Simulation summary

Crystal; Space group; System; experiment; Theory; Volume per atom [A^3/atom]
tetragonal PbSrZr2O6; P4/mmm; 6 GPa; -; PET-OMat-S (machine-learned potential); 14.1
cubic Rb2FeCoF6; Fm-3m; -; -; PBE+U; 15.0
γ-TiCu; P4/nmm; -; volume = 14.22 Å³/atom (diffraction); r2SCAN; 14.1
rhombohedral LaLuAl2O6; R32; +2% strain applied along the [0001] axis; -; MACE-MPA-0+D3(BJ) (machine-learned potential); 10.6
tetragonal niobium phosphide; I4_1md; -; -; PBEsol; 15.5
BaSrTi2O6; P4mm; -; -; PBEsol; 12.3
C15 NbCr2; -; (001) in-plane biaxial strain of +3%; unstrained NbCr2 (Fd-3m): volume = 14.13 Å³/atom (diffraction); PBE; 14.2
tetragonal Dy2ScFe2; P4/mbm; -; -; PBE; 21.1
zinc-blende scandium nitride; -; -; ScN (Fm-3m): volume = 10.94 Å³/atom (diffraction); SevenNet-l3i5 (machine-learned potential); 14.7
tetragonal Ti2BiAlO6; P4/mmm; 5 GPa; -; r2SCAN; 11.6
orthorhombic InGaAlAs3; Imm2; -; -; PET-OMat-S (machine-learned potential); 25.5
hexagonal ScMnSi; P-62m; ISPIN = 1; -; PBE; 14.9